Relaxed structures from a DFT study of Re on Pb's site in PbTiO3 (P4mm)

They can include metastable forms and reference structures, such as a clean host or a free molecule. Learned potentials proposed many of the starting structures, and made any amorphous part.

A periodic cell (O36Pb11ReTi12, charge +3), relaxed in r2SCAN with forces of up to 0.12 eV/Å left:
60
Lattice="7.6846 -3.8423 4.4826 3.8423 7.6846 -4.4826 -3.8423 7.6846 4.4826" pbc="T T T"
O 3.836 5.995 -2.807
Ti 5.767 5.773 -2.187
O 2.058 1.989 -0.701
O 1.987 9.623 -0.62
O 1.932 5.665 -0.532
O 5.736 5.707 -0.421
Pb 0.188 3.607 0.006
Pb 0.144 7.807 -0.008
Pb 7.554 3.784 0.1
Pb 7.539 7.611 0.054
Pb 3.827 11.505 0.126
Pb 0.009 11.55 0.084
Pb 3.819 3.784 0.158
Pb 3.833 7.683 0.159
Re 11.049 3.744 0.275
O 0.029 1.562 1.485
O 0.047 9.614 1.561
O 7.681 1.87 1.726
O 1.817 3.763 1.74
O 9.578 3.787 1.651
O 7.726 5.745 1.675
O -0.012 5.787 1.733
O 1.939 7.702 1.706
O 5.767 7.71 1.726
O 1.832 11.586 1.722
O 5.76 -0.039 1.773
O 3.867 1.922 1.775
O 5.804 3.791 1.803
O 3.83 5.708 1.792
O 3.86 9.7 1.754
O 2.148 -0.052 1.989
Ti 1.879 5.763 2.149
Ti 5.754 5.768 2.147
Ti 9.598 5.82 2.105
Ti 5.851 9.679 2.054
Ti 1.922 1.835 2.208
Ti 9.595 1.841 2.199
Ti 5.787 1.875 2.192
Ti 1.927 9.623 2.164
O 6.031 9.999 3.848
O 6.153 -2.459 3.86
O 1.912 5.802 3.919
O 5.837 5.821 3.902
O 1.854 9.584 3.933
O 1.821 1.903 3.968
O 5.833 1.861 4.031
O -2.882 7.098 3.985
Pb 3.815 3.984 4.375
Pb 3.794 7.662 4.558
Pb -0.013 7.704 4.674
Ti 5.814 1.949 5.92
O 1.996 3.841 5.937
O 3.882 1.867 6.048
O 5.801 3.841 5.984
O 3.879 5.792 6.051
O 5.854 7.713 6.099
O 5.881 -0.038 6.153
O 0.049 5.65 6.34
Ti 5.819 5.731 6.514
Ti 1.979 5.653 6.586

A periodic cell (O36Pb11ReTi12, charge +3, atomic moments summing to 1.9 μB), relaxed in r2SCAN with forces of up to 0.13 eV/Å left:
60
Lattice="7.6846 -3.8423 4.4826 3.8423 7.6846 -4.4826 -3.8423 7.6846 4.4826" pbc="T T T"
Re 3.843 7.355 -3.886
O 3.85 5.774 -2.793
Ti 5.885 5.661 -2.284
O 2.063 9.552 -0.693
O 2.007 1.882 -0.609
O 1.849 5.704 -0.498
O 5.853 5.705 -0.524
Pb 3.907 11.438 0.046
Pb 3.842 3.847 0.096
Pb 7.669 3.847 0.079
Pb 0.004 7.695 0.069
Pb 7.699 7.691 0.057
Pb 0.001 11.388 0.057
Pb 3.888 7.746 0.158
O -0.014 1.541 1.268
O 1.731 -0.11 1.611
O 5.785 0 1.644
O 9.794 3.727 1.617
O 0.024 9.583 1.625
O 3.783 1.83 1.713
O 7.7 1.929 1.723
O 1.773 3.799 1.689
O 5.738 3.81 1.684
O 7.731 5.644 1.707
O 3.834 5.713 1.714
O 1.947 7.694 1.695
O 1.887 11.524 1.675
O -0.081 5.826 1.826
O 5.824 7.729 1.8
O 3.905 9.648 1.779
Ti 1.908 1.93 2.002
Ti 9.589 5.79 2.038
Ti 5.746 1.924 2.126
Ti 1.875 5.782 2.109
Ti 5.746 5.791 2.12
Ti 9.502 1.828 2.229
Ti 1.951 9.587 2.159
Ti 5.899 9.745 2.166
O 1.729 1.891 3.755
O 5.694 -1.912 3.872
O 5.786 1.876 3.884
O 1.972 5.81 3.871
O 5.774 5.762 3.88
O -2.484 6.315 3.889
O 1.87 9.579 3.915
O 6.344 10.147 3.896
Pb 3.854 3.938 4.43
Pb 7.595 0.058 4.517
Pb 3.775 7.617 4.543
Pb 0.023 7.7 4.498
O 3.846 1.935 5.989
O 1.932 3.859 6.03
O 5.736 3.867 6.04
O 3.858 5.79 6.135
O 5.806 -0.006 6.24
O -0.005 5.79 6.165
O 5.829 7.696 6.163
Ti 5.662 2.09 6.631
Ti 1.947 5.779 6.609
Ti 5.77 5.763 6.617

A periodic cell (O36Pb11ReTi12, charge +1), relaxed in r2SCAN with forces of up to 0.18 eV/Å left:
60
Lattice="7.6846 -3.8423 4.4826 3.8423 7.6846 -4.4826 -3.8423 7.6846 4.4826" pbc="T T T"
Re 4.116 7.963 -3.513
O 3.942 6.05 -2.902
Ti 5.86 5.652 -2.385
O 1.959 5.921 -0.668
O 5.784 5.736 -0.625
O 1.82 9.637 -0.607
O 1.437 1.428 -0.377
Pb 7.716 3.845 0.005
Pb 3.872 3.908 0.052
Pb -0.039 7.7 0.115
Pb 3.835 7.72 0.073
Pb -0.062 11.425 0.126
Pb 3.895 11.452 0.063
O 1.93 3.874 1.547
O 9.886 3.973 1.543
O 2.097 -0.092 1.64
O 5.804 -0.011 1.645
O 3.862 1.934 1.562
O -0.099 2.12 1.627
O 5.751 3.859 1.583
O 7.68 5.708 1.629
O 3.841 5.767 1.627
O 7.751 2.03 1.672
O -0.038 5.774 1.654
O 1.905 7.685 1.69
O 5.778 7.688 1.652
O 3.834 9.615 1.712
O 1.836 11.487 1.728
O -0.076 9.546 1.881
Ti 1.906 1.923 2.002
Ti 5.736 1.944 2.03
Ti 9.605 1.912 2.068
Ti 1.91 5.734 2.078
Ti 5.748 5.773 2.073
Ti 9.491 5.874 2.108
Ti 1.909 9.555 2.187
Ti 5.782 9.596 2.206
O 1.903 1.916 3.792
O 5.718 1.942 3.795
O 1.917 5.704 3.841
O 5.803 5.797 3.833
O 5.76 -1.832 3.9
O -1.854 5.687 3.945
O 2.008 9.572 3.946
O 5.732 9.491 3.957
Pb 3.787 0.069 4.492
Pb 7.582 0.124 4.491
Pb 0.125 7.591 4.514
Pb 3.801 3.785 4.564
Pb 3.894 7.649 4.554
O 5.701 0.054 6.133
O 3.825 1.916 6.166
O 1.943 3.823 6.188
O 5.72 3.837 6.177
O 0.053 5.697 6.159
O 3.883 5.776 6.154
O 5.817 7.698 6.352
Ti 5.727 1.919 6.695
Ti 1.96 5.745 6.652
Ti 5.648 5.607 6.81

A periodic cell (O36Pb11ReTi12, charge +1, atomic moments summing to 1.8 μB), relaxed in r2SCAN with forces of up to 0.18 eV/Å left:
60
Lattice="7.6846 -3.8423 4.4826 3.8423 7.6846 -4.4826 -3.8423 7.6846 4.4826" pbc="T T T"
Re 4.118 7.964 -3.514
O 3.928 6.007 -2.924
Ti 5.85 5.673 -2.399
O 1.96 5.917 -0.677
O 5.776 5.726 -0.639
O 1.812 9.629 -0.622
O 1.391 1.373 -0.396
Pb 7.735 3.85 0.01
Pb 3.892 3.921 0.047
Pb 7.629 7.747 0.015
Pb -0.034 7.698 0.102
Pb 3.818 7.716 0.115
Pb -0.059 11.444 0.128
Pb 3.882 11.451 0.073
O 1.943 3.874 1.544
O 9.843 3.96 1.521
O 5.797 -0.013 1.641
O 3.864 1.952 1.556
O 5.758 3.867 1.591
O 7.677 5.73 1.62
O 3.843 5.78 1.618
O 2.133 -0.07 1.677
O 7.742 2.014 1.667
O -0.074 2.14 1.667
O -0.034 5.772 1.654
O 1.91 7.685 1.681
O 5.771 7.691 1.652
O 3.833 9.606 1.711
O 1.847 11.485 1.717
O -0.081 9.543 1.889
Ti 1.941 1.949 2.045
Ti 5.741 1.944 2.025
Ti 9.602 1.905 2.059
Ti 1.906 5.732 2.078
Ti 5.757 5.774 2.083
Ti 9.507 5.863 2.096
Ti 1.9 9.566 2.194
Ti 5.783 9.598 2.209
O 1.933 1.946 3.817
O 5.725 1.933 3.79
O 1.917 5.701 3.839
O 5.804 5.794 3.842
O 5.752 -1.817 3.902
O -1.845 5.695 3.948
O 2.002 9.579 3.949
O 5.734 9.494 3.96
Pb 7.574 0.121 4.496
Pb 0.116 7.583 4.52
Pb 3.8 3.787 4.555
Pb 3.892 7.649 4.551
O 5.696 0.059 6.124
O 0.057 5.681 6.147
O 3.877 5.771 6.144
O 3.827 1.921 6.178
O 1.947 3.822 6.199
O 5.722 3.833 6.159
O 5.807 7.684 6.349
Ti 5.728 1.916 6.695
Ti 1.953 5.745 6.651
Ti 5.64 5.594 6.802

A periodic cell (O36Pb11ReTi12, charge -1), relaxed in r2SCAN with forces of up to 0.16 eV/Å left:
60
Lattice="7.6846 -3.8423 4.4826 3.8423 7.6846 -4.4826 -3.8423 7.6846 4.4826" pbc="T T T"
Re 3.844 7.69 -2.961
O 3.816 5.748 -2.769
Ti 5.797 5.814 -2.427
O 1.817 5.779 -0.667
O 5.807 5.831 -0.655
O 1.996 2.021 -0.567
O 1.844 9.608 -0.63
Pb 7.637 3.905 -0.054
Pb 3.817 3.852 0.034
Pb -0.014 11.44 0.033
Pb -0.039 7.682 0.108
Pb 3.855 7.71 0.085
Pb 7.684 7.723 0.074
Pb 3.849 11.539 0.093
O 2.101 0.023 1.495
O 9.428 3.853 1.513
O 5.738 -0.006 1.635
O 7.637 1.884 1.596
O 3.878 1.981 1.598
O 1.913 3.866 1.611
O 5.784 3.867 1.62
O 7.648 5.799 1.626
O -0.007 1.948 1.696
O -0.02 5.755 1.659
O 3.832 5.755 1.678
O 1.865 7.691 1.708
O 5.776 7.707 1.698
O -0.021 9.623 1.655
O 3.84 9.632 1.716
O 1.907 11.53 1.655
Ti 9.521 1.937 2.045
Ti 1.976 1.926 2.051
Ti 5.759 1.936 2.061
Ti 1.919 5.755 2.11
Ti 5.751 5.768 2.098
Ti 9.542 5.756 2.082
Ti 1.916 9.624 2.114
Ti 5.768 9.61 2.204
O 1.98 1.922 3.814
O 5.797 1.918 3.831
O 5.684 -1.83 3.908
O -1.845 5.688 3.943
O 1.913 5.718 3.869
O 5.794 5.775 3.863
O 5.704 9.535 3.946
O 1.895 9.63 3.874
Pb 7.643 0.102 4.509
Pb 0.065 7.666 4.452
Pb 3.855 7.66 4.542
Pb 3.821 3.828 4.641
O 0.037 5.724 6.122
O 5.734 7.674 6.127
O 5.747 0.022 6.154
O 3.846 1.928 6.199
O 1.928 3.835 6.182
O 5.773 3.846 6.198
O 3.838 5.768 6.173
Ti 1.929 5.773 6.646
Ti 5.745 1.922 6.685
Ti 5.743 5.769 6.659

A periodic cell (O36Pb11ReTi12, charge -1, atomic moments summing to 1.9 μB), relaxed in r2SCAN with forces of up to 0.17 eV/Å left:
60
Lattice="7.6846 -3.8423 4.4826 3.8423 7.6846 -4.4826 -3.8423 7.6846 4.4826" pbc="T T T"
Re 3.827 7.697 -2.977
O 3.852 5.664 -2.87
Ti 5.805 5.733 -2.429
O 1.909 5.752 -0.683
O 5.796 5.783 -0.662
O 1.919 9.622 -0.654
O 2.018 2.009 -0.578
Pb 3.822 3.854 0.037
Pb 7.639 3.878 0.005
Pb 0.01 11.464 0.018
Pb -0.026 7.68 0.092
Pb 3.862 7.711 0.081
Pb 7.679 7.716 0.085
Pb 3.874 11.509 0.082
O 2.019 -0.001 1.591
O 7.654 1.874 1.632
O -0.002 2.045 1.59
O 3.865 1.952 1.616
O 9.479 3.849 1.614
O 1.932 3.88 1.603
O 5.789 3.853 1.631
O -0.006 5.753 1.635
O 7.658 5.789 1.637
O 0.004 9.609 1.644
O 5.739 -0.019 1.657
O 3.846 5.747 1.697
O 1.88 7.683 1.689
O 5.793 7.703 1.731
O 3.854 9.62 1.733
O 1.935 11.497 1.659
Ti 9.574 1.888 2.028
Ti 1.95 1.96 2.036
Ti 5.755 1.929 2.078
Ti 1.926 5.762 2.108
Ti 5.755 5.765 2.122
Ti 9.582 5.797 2.057
Ti 1.931 9.595 2.126
Ti 5.774 9.607 2.23
O 1.931 1.941 3.8
O 5.762 1.939 3.844
O 5.675 -1.84 3.932
O -1.818 5.677 3.925
O 1.897 5.74 3.869
O 5.786 5.739 3.884
O 1.906 9.596 3.888
O 5.708 9.538 3.975
Pb 7.668 0.069 4.484
Pb 0.055 7.654 4.496
Pb 3.832 3.82 4.642
Pb 3.846 7.649 4.562
O 5.729 0.047 6.127
O 0.03 5.729 6.132
O 5.744 7.644 6.118
O 3.843 1.941 6.206
O 1.919 3.835 6.203
O 5.788 3.842 6.173
O 3.838 5.754 6.195
Ti 5.764 5.753 6.647
Ti 5.761 1.926 6.667
Ti 1.932 5.753 6.671

A periodic cell (O36Pb11ReTi12, charge -3), relaxed in r2SCAN with forces of up to 0.31 eV/Å left:
60
Lattice="7.6846 -3.8423 4.4826 3.8423 7.6846 -4.4826 -3.8423 7.6846 4.4826" pbc="T T T"
O 3.841 5.637 -2.968
Re 3.836 7.693 -2.89
Ti 5.712 5.82 -2.337
O 2.01 2.027 -0.646
O 1.899 5.735 -0.599
O 5.791 5.783 -0.555
O 1.908 9.632 -0.557
Pb 3.845 7.694 -0.086
Pb 0.01 3.874 -0.002
Pb 7.646 3.882 0
Pb 3.794 3.811 0.106
Pb -0.019 7.688 0.103
Pb 7.708 7.664 0.127
Pb 3.809 11.57 0.119
O 2.053 0.012 1.5
O -0.008 2.066 1.51
O 9.461 3.854 1.515
O 5.742 0.005 1.622
O 3.847 1.945 1.644
O 7.656 1.903 1.633
O 1.902 3.856 1.638
O -0.014 5.748 1.606
O -0.013 9.63 1.605
O 5.78 3.843 1.65
O 7.674 5.755 1.66
O 1.824 7.688 1.739
O 1.906 11.534 1.66
O 3.835 5.711 1.767
O 5.822 7.696 1.761
O 3.835 9.66 1.758
Ti 1.872 1.893 2.147
Ti 5.752 1.932 2.09
Ti 9.636 1.963 2.102
Ti 9.643 5.727 2.142
Ti 1.925 5.766 2.112
Ti 5.756 5.775 2.118
Ti 1.922 9.623 2.096
Ti 5.751 9.607 2.158
O 5.674 -1.83 3.867
O 1.935 1.948 3.921
O 5.753 1.929 3.855
O -1.828 5.703 3.862
O 1.868 5.737 3.876
O 5.782 5.747 3.884
O 1.879 9.632 3.864
O 5.703 9.564 3.9
Pb 0.011 7.679 4.48
Pb 7.693 7.671 4.469
Pb 3.812 3.835 4.601
Pb 3.864 7.724 4.567
O 5.731 0.022 6.14
O 5.788 3.856 6.13
O 0.004 5.763 6.133
O 3.832 5.772 6.142
O 5.741 7.68 6.094
O 3.847 1.96 6.167
O 1.923 3.858 6.162
Ti 5.762 1.919 6.603
Ti 1.906 5.772 6.609
Ti 5.759 5.792 6.578

A periodic cell (O36Pb11ReTi12, charge +5), relaxed in r2SCAN with forces of up to 0.14 eV/Å left:
60
Lattice="7.6846 -3.8423 4.4826 3.8423 7.6846 -4.4826 -3.8423 7.6846 4.4826" pbc="T T T"
O 3.786 6.144 -2.919
Ti 5.842 5.764 -2.19
O 2.098 2.019 -0.722
O 1.974 9.626 -0.594
O 1.907 5.62 -0.501
O 5.742 5.68 -0.425
Pb 0.216 3.604 0.037
Pb 7.601 7.55 0.037
Pb 0.138 7.776 0.004
Pb 0.01 11.49 0.021
Pb 7.49 3.772 0.08
Pb 3.79 11.527 0.108
Pb 3.809 3.775 0.159
Pb 3.801 7.625 0.171
Re 10.992 3.719 0.29
O 0.003 1.427 1.448
O 0.048 9.617 1.524
O 9.512 3.775 1.65
O 7.666 1.848 1.741
O 7.711 5.749 1.688
O 1.937 7.692 1.728
O 5.746 7.719 1.734
O 3.851 9.722 1.742
O 1.783 11.619 1.69
O 5.743 -0.041 1.775
O 3.85 1.927 1.842
O 1.773 3.718 1.822
O 5.804 3.779 1.819
O 3.814 5.698 1.815
O -0.009 5.769 1.768
Ti 5.851 9.646 1.826
O 2.139 -0.046 2.03
Ti 5.75 5.739 2.148
Ti 9.566 5.803 2.136
Ti 1.92 9.625 2.138
Ti 9.516 1.824 2.231
Ti 5.78 1.853 2.219
Ti 1.875 5.762 2.204
Ti 1.971 1.82 2.302
O 6.223 -2.544 3.827
O 6.167 10.19 3.756
O 5.838 5.827 3.904
O 1.832 9.595 3.911
O 1.913 5.84 3.979
O -2.86 7.326 4.024
O 5.859 1.833 4.052
O 1.855 1.881 4.097
Pb 3.875 3.999 4.364
Pb 3.784 7.671 4.511
Pb -0.025 7.752 4.634
Ti 5.832 1.937 5.935
O 1.995 3.868 5.91
O 3.891 1.852 6.043
O 5.801 3.833 6.003
O 3.895 5.824 6.043
O 5.898 7.755 6.083
O 5.894 -0.074 6.161
O 0.051 5.639 6.383
Ti 2.019 5.662 6.51
Ti 5.839 5.746 6.497

A periodic cell (O36Pb11ReTi12, charge -2, atomic moments summing to 1 μB), relaxed in r2SCAN with forces of up to 0.42 eV/Å left:
60
Lattice="7.6846 -3.8423 4.4826 3.8423 7.6846 -4.4826 -3.8423 7.6846 4.4826" pbc="T T T"
O 3.8 5.641 -2.918
Re 3.834 7.693 -2.924
Ti 5.706 5.828 -2.348
O 1.908 5.752 -0.692
O 2.007 2.021 -0.619
O 5.787 5.789 -0.569
O 1.92 9.63 -0.564
Pb 7.647 3.9 0
Pb 3.86 7.72 0.011
Pb 0.016 11.49 -0.005
Pb 3.824 3.858 0.051
Pb -0.022 7.686 0.09
Pb 7.712 7.673 0.131
Pb 3.817 11.569 0.128
O 0.034 2.059 1.548
O 5.727 -0.001 1.633
O 2.039 0.059 1.557
O 7.636 1.868 1.613
O 3.86 1.98 1.619
O 9.469 3.813 1.577
O 1.928 3.892 1.607
O 5.789 3.85 1.634
O -0.006 5.755 1.616
O -0.017 9.622 1.619
O 3.84 5.742 1.726
O 7.684 5.762 1.662
O 1.852 7.693 1.707
O 5.806 7.705 1.746
O 3.841 9.645 1.749
O 1.898 11.537 1.669
Ti 9.556 1.882 2.018
Ti 5.75 1.932 2.078
Ti 1.95 1.981 2.072
Ti 9.655 5.723 2.139
Ti 1.927 5.785 2.112
Ti 5.767 5.769 2.111
Ti 1.916 9.634 2.101
Ti 5.756 9.612 2.2
O 1.924 1.949 3.835
O 5.755 1.931 3.844
O 5.681 -1.839 3.893
O -1.835 5.709 3.888
O 1.875 5.749 3.874
O 5.776 5.738 3.874
O 1.876 9.628 3.864
O 5.7 9.553 3.944
Pb 7.667 0.039 4.485
Pb 0.014 7.665 4.49
Pb 3.827 7.661 4.538
Pb 3.817 3.829 4.626
O 5.75 0.02 6.149
O 5.783 3.844 6.144
O -0.004 5.763 6.145
O 5.713 7.645 6.083
O 3.842 1.951 6.187
O 1.913 3.848 6.182
O 3.823 5.76 6.159
Ti 5.761 1.913 6.627
Ti 1.9 5.768 6.631
Ti 5.752 5.762 6.606

A periodic cell (O36Pb11ReTi12, atomic moments summing to 2.8 μB), relaxed in r2SCAN with forces of up to 0.35 eV/Å left:
60
Lattice="7.6846 -3.8423 4.4826 3.8423 7.6846 -4.4826 -3.8423 7.6846 4.4826" pbc="T T T"
Re 3.858 7.663 -2.89
O 3.828 5.631 -2.766
Ti 5.811 5.733 -2.43
O 1.827 5.746 -0.664
O 5.836 5.745 -0.665
O 1.854 9.659 -0.657
O 1.957 1.973 -0.532
Pb 3.838 3.87 -0.007
Pb 7.654 3.878 -0.012
Pb -0.052 7.688 0.072
Pb 3.873 11.517 0.061
Pb 3.854 7.732 0.215
O 7.646 1.902 1.606
O 3.874 1.974 1.58
O 1.934 3.897 1.591
O 5.771 3.87 1.611
O 3.837 5.801 1.592
O 7.652 5.807 1.625
O 1.912 7.698 1.609
O 5.754 7.711 1.631
O 1.95 11.491 1.635
O 2.054 0.014 1.686
O 5.74 -0.01 1.66
O -0.016 2.009 1.673
O 9.509 3.863 1.674
O -0.022 5.781 1.665
O -0.023 9.607 1.677
O 3.851 9.586 1.657
Ti 1.979 1.994 2.02
Ti 5.756 1.935 2.062
Ti 9.53 1.872 2.057
Ti 1.897 5.768 2.07
Ti 5.752 5.76 2.073
Ti 9.529 5.853 2.064
Ti 1.901 9.621 2.1
Ti 5.788 9.631 2.205
O 5.768 1.946 3.826
O 1.985 1.99 3.78
O 1.927 5.763 3.828
O 5.758 5.768 3.833
O 5.689 -1.853 3.937
O 5.725 9.548 3.95
O 1.917 9.606 3.86
O -1.88 5.733 3.958
Pb 3.82 0.061 4.517
Pb 7.637 0.071 4.494
Pb 3.837 7.638 4.547
Pb 7.653 7.626 4.518
Pb 0.059 7.655 4.503
Pb 3.826 3.839 4.612
O 5.736 0.061 6.144
O 0.044 5.726 6.106
O 5.709 7.638 6.143
O 3.835 1.929 6.197
O 1.906 3.829 6.195
O 5.761 3.848 6.187
O 3.823 5.751 6.19
Ti 5.739 1.954 6.692
Ti 5.731 5.749 6.688
Ti 1.927 5.761 6.672

A periodic cell (O36Pb11ReTi12, charge +2, atomic moments summing to 0.9 μB), relaxed in r2SCAN with forces of up to 0.16 eV/Å left:
60
Lattice="7.6846 -3.8423 4.4826 3.8423 7.6846 -4.4826 -3.8423 7.6846 4.4826" pbc="T T T"
Re 3.867 8.036 -3.877
O 3.84 6.129 -3.129
Ti 5.783 5.768 -2.416
O 2.009 5.837 -0.673
O 5.583 5.79 -0.665
O 1.392 1.413 -0.562
O 1.798 9.675 -0.527
Pb 7.708 3.806 0.043
Pb 3.905 3.915 0.068
Pb 0.003 3.981 0.06
Pb -0.007 7.699 0.087
Pb 3.811 7.692 0.092
Pb 7.622 7.741 0.094
Pb 3.815 11.527 0.092
O 1.827 0.049 1.628
O 5.736 3.853 1.643
O 9.728 3.947 1.613
O 0.009 5.768 1.63
O 3.855 1.882 1.695
O 7.728 2.013 1.668
O 1.911 3.838 1.657
O 3.828 5.762 1.678
O 7.682 5.762 1.655
O 1.919 7.698 1.717
O 5.749 7.69 1.654
O 3.806 9.673 1.695
O 1.775 11.575 1.706
O 5.839 -0.042 1.791
O -0.014 1.931 1.786
O -0.07 9.552 1.843
Ti 5.781 1.894 2.109
Ti 9.613 1.924 2.052
Ti 1.913 5.78 2.144
Ti 5.752 5.758 2.124
Ti 5.737 9.607 2.139
Ti 1.997 1.974 2.154
Ti 9.51 5.839 2.199
Ti 1.879 9.605 2.165
O 6.366 -2.422 3.888
O 2 1.908 3.909
O 5.79 1.927 3.867
O -1.802 5.744 3.888
O 1.868 5.784 3.902
O 5.817 5.789 3.878
O 1.977 9.613 3.928
O 5.661 9.587 3.885
Pb 3.866 3.782 4.496
Pb 3.86 7.685 4.535
Pb 0.061 7.595 4.594
Pb 7.613 7.679 4.554
O 3.879 5.757 6.021
O 5.792 -0.006 6.121
O 1.939 3.837 6.075
O 5.747 3.812 6.085
O 3.844 1.885 6.157
O 0.02 5.776 6.3
O 5.82 7.707 6.267
Ti 5.76 1.916 6.63
Ti 2.078 5.64 6.648
Ti 5.688 5.62 6.671

A periodic cell (O36Pb11ReTi12, charge +4, atomic moments summing to 1 μB), relaxed in r2SCAN with forces of up to 0.11 eV/Å left:
60
Lattice="7.6846 -3.8423 4.4826 3.8423 7.6846 -4.4826 -3.8423 7.6846 4.4826" pbc="T T T"
O 3.81 6.061 -2.875
Ti 5.796 5.775 -2.202
O 2.076 1.997 -0.708
O 1.983 9.62 -0.61
O 1.927 5.645 -0.526
O 5.732 5.71 -0.438
Pb 0.203 3.628 0.011
Pb 0.146 7.795 0
Pb 7.518 3.787 0.089
Pb 7.546 7.598 0.054
Pb 0.01 11.528 0.063
Pb 3.82 11.499 0.114
Pb 3.817 3.787 0.152
Pb 3.831 7.67 0.173
Re 11.022 3.76 0.295
O 0.017 1.499 1.455
O 9.547 3.781 1.65
O 0.048 9.612 1.551
O 7.676 1.86 1.732
O 7.715 5.748 1.687
O -0.008 5.773 1.738
O 1.938 7.696 1.723
O 5.759 7.721 1.748
O 1.807 11.599 1.71
O 5.755 -0.048 1.773
O 3.867 1.922 1.795
O 1.8 3.744 1.763
O 5.805 3.788 1.813
O 3.825 5.703 1.807
O 3.86 9.71 1.756
O 2.15 -0.052 1.973
Ti 5.86 9.676 2.015
Ti 9.575 5.818 2.119
Ti 1.959 1.829 2.231
Ti 9.563 1.828 2.206
Ti 5.788 1.871 2.2
Ti 1.881 5.762 2.174
Ti 5.749 5.76 2.162
Ti 1.926 9.624 2.157
O 6.177 -2.503 3.844
O 6.075 10.076 3.836
O 1.912 5.81 3.948
O 5.832 5.818 3.915
O 1.847 9.59 3.928
O 5.84 1.847 4.038
O 1.838 1.883 3.996
O -2.886 7.203 3.999
Pb 3.835 3.979 4.37
Pb 3.792 7.66 4.541
Pb -0.008 7.726 4.642
Ti 5.825 1.942 5.924
O 1.997 3.841 5.923
O 5.802 3.831 5.999
O 3.883 5.797 6.048
O 3.883 1.864 6.06
O 5.872 7.723 6.096
O 5.887 -0.055 6.157
O 0.054 5.637 6.355
Ti 1.991 5.658 6.541
Ti 5.827 5.731 6.509

A periodic cell (O36Pb11ReTi12, charge +5), relaxed in r2SCAN with forces of up to 0.26 eV/Å left:
60
Lattice="7.6846 -3.8423 4.4826 3.8423 7.6846 -4.4826 -3.8423 7.6846 4.4826" pbc="T T T"
Re 3.649 7.719 -3.826
O 3.856 6.013 -2.991
Ti 5.884 5.755 -2.306
O 1.974 5.711 -0.629
O 5.677 5.808 -0.553
O 1.989 9.749 -0.602
Pb 0.008 3.94 0.002
Pb 0.195 7.597 -0.011
Pb 0.225 11.623 -0.031
Pb 3.918 3.928 0.108
Pb 7.624 3.859 0.087
Pb 7.635 7.756 0.133
Pb 3.885 11.543 0.117
Pb 3.919 7.763 0.241
O 1.641 0.028 1.52
O 0.004 1.722 1.528
O 0.066 5.754 1.565
O 7.7 1.949 1.69
O 1.867 3.78 1.738
O 5.722 3.856 1.737
O 9.673 3.875 1.714
O 3.86 5.746 1.747
O 1.954 7.71 1.731
O 0.046 9.624 1.67
O 5.831 -0.048 1.762
O 3.804 1.803 1.773
O 7.67 5.754 1.753
O 1.855 11.604 1.76
O 5.786 7.716 1.884
O 3.913 9.684 1.929
Ti 9.539 1.809 2.095
Ti 1.931 5.771 2.143
Ti 9.524 5.879 2.131
Ti 5.756 1.899 2.156
Ti 1.999 1.959 2.2
Ti 5.751 5.797 2.197
Ti 1.942 9.614 2.208
Ti 5.866 9.746 2.299
O -1.696 5.622 3.832
O 5.818 1.87 3.908
O 1.859 5.837 3.902
O 6.106 -2.343 4.05
O 1.933 1.861 3.951
O 5.816 5.782 4.034
O 1.872 9.572 3.97
O 6.117 10.141 4.071
Pb 3.829 3.737 4.521
Pb 3.677 7.703 4.533
Pb 0.08 7.576 4.564
Ti 5.869 5.733 5.921
O 5.885 3.846 6.024
O 5.856 -0.006 6.092
O 1.993 3.87 6.134
O 3.916 5.79 6.128
O 3.881 1.902 6.164
O 5.866 7.692 6.163
O 0.046 5.841 6.366
Ti 5.841 1.96 6.573
Ti 2.111 5.686 6.741
O 4.384 3.939 8.101

A periodic cell (O36Pb11ReTi12, charge +4, atomic moments summing to 1 μB), relaxed in r2SCAN with forces of up to 0.18 eV/Å left:
60
Lattice="7.6846 -3.8423 4.4826 3.8423 7.6846 -4.4826 -3.8423 7.6846 4.4826" pbc="T T T"
Re 3.882 7.583 -3.557
O 3.892 5.813 -2.805
Ti 5.884 5.587 -2.19
O 1.916 9.562 -0.655
O 2.045 1.944 -0.552
O 1.926 5.62 -0.586
O 5.81 5.639 -0.436
Pb 0.138 3.69 -0.041
Pb 0.108 7.767 0.006
Pb 7.687 3.727 0.069
Pb 3.856 3.785 0.084
Pb 7.561 7.57 0.052
Pb 3.894 11.404 0.121
Pb 3.832 7.66 0.195
O 0.027 1.709 1.597
O 9.768 3.749 1.618
O 0.024 9.553 1.635
O 1.792 -0.092 1.711
O 5.762 -0.029 1.733
O 1.871 3.772 1.711
O 7.686 5.641 1.702
O -0.015 5.707 1.673
O 3.817 5.682 1.734
O 1.919 7.642 1.683
O 5.758 7.62 1.686
O 3.831 9.569 1.695
O 3.854 1.798 1.785
O 7.685 1.875 1.772
O 5.749 3.725 1.762
O 1.895 11.494 1.774
Ti 9.53 1.737 2.148
Ti 1.869 5.736 2.128
Ti 5.716 5.691 2.128
Ti 9.517 5.838 2.068
Ti 5.77 1.865 2.201
Ti 2.024 1.969 2.164
Ti 1.911 9.547 2.17
Ti 5.796 9.562 2.187
O 1.859 1.946 3.909
O 1.873 5.757 3.895
O 5.819 5.793 3.893
O 5.709 9.433 3.929
O 1.875 9.488 3.94
O 5.719 -1.922 4.007
O 5.789 1.841 4.045
Pb 7.592 7.536 4.482
Pb 3.84 7.591 4.54
Pb 3.711 3.941 4.606
Pb 0.149 7.646 4.559
Ti 5.769 1.915 5.939
O 3.855 1.847 6.123
O 5.804 3.788 6.122
O 5.798 -0.024 6.231
O 1.871 3.824 6.191
O 3.857 5.755 6.241
O 5.837 7.614 6.182
O -0.02 5.777 6.276
Ti 1.952 5.719 6.743
Ti 5.786 5.658 6.666
O 4.019 3.623 8.221
